Simulation summary

Task: estimate the r2SCAN result for W<sub>3</sub>S<sub>8</sub>O [Cmmm] (at a pressure of 2 GPa).
Answer: volume 25.7 Å³/atom

Task: estimate the PBEsol result for CsRbGeCl<sub>4</sub> [I4mm].
Answer: volume 31.8 Å³/atom

Q: What does PBEsol+D3 give for LiH<sub>3</sub>S<sub>2</sub> [C2/m]?
A: The volume is 15.3 Å³/atom.

Q: What does PBEsol give for CoNi3Cu8 [P-3m1]?
A: The volume is 11.0 Å³/atom.

Q: What does LDA give for TaNb<sub>3</sub>Se<sub>2</sub> [P4mm] (+3% (001) biaxial strain)?
A: The volume is 19.0 Å³/atom.

Task: estimate the PBEsol result for RbKAuAs [P2<sub>1</sub>/m].
Answer: volume 30.3 Å³/atom

Q: What does PBEsol give for VNb [Cmmm]?
A: The volume is 15.3 Å³/atom.

Q: What does HSE12s give for Ca2Fe2Ge2C [C2/m]?
A: The volume is 16.3 Å³/atom.

Task: estimate the WC result for TaMoCuPt [Pmmm].
Answer: volume 14.8 Å³/atom

Q: What does PET-OMAD-S (machine-learned potential) give for CdGaSbSe [R3m] (-2% biaxial strain in the (0001) plane)?
A: The volume is 27.6 Å³/atom.

Task: estimate the WC result for SrAl<sub>2</sub>Te<sub>4</sub> [I422].
Answer: volume 32.3 Å³/atom

Task: estimate the optB88-vdW result for W<sub>2</sub>Se<sub>3</sub>Te [P3m1] (-1.5% (0001) biaxial strain).
Answer: volume 22.3 Å³/atom

Q: What does r2SCAN give for TiCo2Al2 [I4/mmm] (remark: doubtful)?
A: The volume is 13.4 Å³/atom.

Task: estimate the PBEsol result for BaCaLa<sub>2</sub>Rh [P4/mmm].
Answer: volume 36.6 Å³/atom

Q: What does PBEsol give for Cd<sub>4</sub>ZnS<sub>4</sub>Se [R3m] (+3.6% (0001) biaxial strain)?
A: The volume is 25.2 Å³/atom.

Q: What does PET-MAD-S 1.6+D3(BJ) (machine-learned potential) give for Ba<sub>4</sub>AsSe<sub>2</sub>I [P2/m]?
A: The volume is 38.0 Å³/atom.

Q: What does r2SCAN give for delafossite YCuO2 [R-3m]?
A: The volume is 15.3 Å³/atom.

Q: What does PET-OMat-S (machine-learned potential) give for Al<sub>2</sub>NP [P3m1]?
A: The volume is 15.2 Å³/atom.

Task: estimate the MS2 result for MgCdO2 [R-3m] (+2% biaxial strain in the (0001) plane).
Answer: volume 11.5 Å³/atom

Task: estimate the optB88-vdW result for RhSn [P6<sub>3</sub>/mmc].
Answer: volume 20.0 Å³/atom
In the lab, RhSn (P213) shows a volume of 16.92 Å³/atom (diffraction).

Q: What does LDA give for N<sub>2</sub>S<sub>3</sub>O<sub>2</sub> [C2/c]?
A: The volume is 15.4 Å³/atom.

Task: estimate the r2SCAN result for Ag<sub>5</sub>Sn [C2] (-2% (100) biaxial strain).
Answer: volume 18.0 Å³/atom

Task: estimate the HSE06 result for Pt2Mo-type VNi<sub>2</sub>.
Answer: volume 11.0 Å³/atom
When VNi2 (Immm) is measured, the volume is 11.57 Å³/atom (diffraction).

Task: estimate the r2SCAN result for MgPdInSn [P3m1].
Answer: volume 22.9 Å³/atom